formula  space group  case  method  remark  result  observed
Ag4TeO5  I4/m, No. 87  (001) face, slab thickness = 3.9 Å  PET-OMAD-S (machine-learned potential)  -  surface energy 0.58 J m⁻²  -
ScAl5N6  P31m, No. 157  (10-10) face, slab thickness = 4.8 Å  MACE-MPA-0 (machine-learned potential)  -  surface energy 2.12 J m⁻²  -
LaY3O6  R3, No. 146  hafnium replacing lanthanum, on 1 of 4 sublattice sites  r2SCAN-L  -  theoretical largest energy gap near the Fermi level 3.772 eV; theoretical energy of the lowest unoccupied state relative to the highest occupied state 0.438 eV  -
CsSnS3  -  (110) film, ~7 Å thick, outermost S replaced by Te  DFT-PBEsol  -  ionisation energy 4.96 eV  -
Nb2W2S5Se3  Pm  P substituting for Se (site 1 of 3), 1 in 6  rVV10  -  substitution energy 1.42 eV  -
CuInGe2O6  R3, No. 146  lead replacing copper, on 1 of 4 sublattice sites  BLYP  doubtful: it includes the strain energy of another functional's geometry  substitution energy -0.38 eV  -
Ca3Ni4Sn4  I-43m, No. 217  -  DFT-HSE06  -  density of electronic states g(E) within roughly 0.4 eV on either side of the Fermi level 0.474 states/eV per atom  -
Mg2Ir3Sb  P-3m1  (10-10) surface, 11.5 Å film  DFT-HSE06  -  E_vac − EF 4.19 eV  -
La3IrSn3Ge2  P-62m, No. 189  (10-10) face, slab thickness = 13.2 Å  DFT-PBEsol  doubtful: the cells may differ in a second way, such as a distortion that only some of them made, so their differences needn't come from the stated change  E_vac − EF 2.72 eV  -
TiV4Cr  C2/m, No. 12  (010) face, slab thickness = 6.2 Å  DFT-r2SCAN  -  surface energy 2.56 J m⁻²  -
FeRh2Ge  -  (100) film, about 8 Å thick (on the ordered crystal's own axes), with Ru for the outermost Fe  HSE12  -  net spin moment 0.98 Bohr magnetons per atom  -
SnZrS3  Pnma  -  HISS  -  theoretical min. direct gap 1.986 eV  band gap = 1.16 eV (powder, optical measurement)
CaScTaIr2  -  (100) film, with a thickness of about 9 Å  DFT-PBEsol  -  a 4.336 Å; unit-cell edge length b 10.90 Å; mean nearest-neighbour distance 2.614 Å; vertical distance between the top and bottom atoms 6.867 Å  -
cubic inverse perovskite Ca3GeO  -  sodium replacing calcium, on 1 of 24 sublattice sites  DFT-PBEsol  doubtful: a reported test of magnetic order or of stability may not show what is said of it  substitution energy 0.88 eV  -
Ba2NbIrO6  Fm-3m, No. 225  potassium replacing barium, on 1 of 8 sublattice sites  TASK  doubtful  net μ_spin per cell 0.327 Bohr magnetons; highest spin moment of any atom 0.054 Bohr magnetons  -
ThTlTe2Br  P21/m, No. 11  (001) face, slab thickness = 9.1 Å  DFT-HSE06  -  theoretical min. direct gap 2.479 eV  -
Sn6Se11S  Cm, No. 8  -  rev-vdW-DF2  -  V/N 25.9 A^3/atom  -
NbW2Mo3  Cmmm, No. 65  neutral molybdenum antisite on the tungsten site, 36-atom supercell, referenced to the pure elements  DFT-HSE06  doubtful: it includes the strain energy of another functional's geometry  defect formation energy -0.01 eV  -
Y2Zn2In  P4/mbm, No. 127  lanthanum replacing yttrium, on 1 of 12 sublattice sites  DFT-r2SCAN  -  a 7.215 Å; cell parameter along the c axis 4.408 Å; average nearest-neighbor distance at the 15-coordinate dopant site 3.431 Å; relative change in volume per atom 1.177 %  -
CoPtNi2Al4  P4mm, No. 99  (110) face, slab thickness = 10.2 Å  DFT-HSE06  doubtful  E_vac − EF 4.90 eV  -
LuNi  -  (010) film, ~8 Å thick, outermost Lu replaced by Sc  BEEF-vdW  -  theoretical band-gap energy 0.00 eV  -
Sc3Cu2Zn3  P-62m  neutral He interstitial, 24-atom cell  DFT-r2SCAN  -  largest displacement of a host atom 0.545 Å  -
Sr2ZrTiO6  C2/m, No. 12  neutral zirconium vacancy, 40-atom supercell, referenced to the pure elements  OFR2  doubtful: it includes the strain energy of another functional's geometry  defect formation energy 15.66 eV  -
Sn3Si7  Imm2  neutral Sn vacancy (site 1 of 3), 30-atom cell, Sn-rich  rev-vdW-DF2  doubtful: it includes the strain energy of another functional's geometry  defect formation energy -0.60 eV  -
TiCu4  Pnma  (001) surface, 19.2 Å film  DFT-PBEsol  -  surface energy 2.12 J m⁻²  -
CsZnI3  C2/m, No. 12  (110) face, slab thickness = 8.2 Å  DFT (LDA)  -  ionisation energy 5.44 eV  -
CdZnIn4O8  R3m  neutral Cd-on-Zn antisite, 56-atom cell, from the pure elements  DFT (LDA)  doubtful: it includes the strain energy of another functional's geometry  defect formation energy 0.60 eV  -
CsSnSbBr6  P312, No. 149  (11-20) face, slab thickness = 3.7 Å  DFT-HSE06  -  electron affinity χ 3.47 eV  -
BaPdRhGe2  I-4m2  neutral Ge-on-Rh antisite, 25-atom cell  vdW-DF2  -  density of electronic states g(E) within roughly 0.4 eV on either side of the Fermi level 0.529 states/eV per atom  -
SrIrRhO6  P312, No. 149  neutral strontium self-interstitial, 27 atoms/cell  HISS  -  net μ_spin per cell 6 Bohr magnetons; highest spin moment of any atom 1.235 Bohr magnetons  -
ThOI2  R3m, No. 160  neutral iodine vacancy (site 2 of 2), 28 atoms/cell  r2SCAN+D3(BJ)  doubtful  net μ_spin per cell 0.251 Bohr magnetons; highest spin moment of any atom 0.020 Bohr magnetons  -
monoclinic Cu2SiS3  Cc  -  PBEsol+D3  -  theoretical largest energy gap near the Fermi level 1.499 eV; theoretical energy of the lowest unoccupied state relative to the highest occupied state 1.499 eV  band gap = 2.56 eV (powder)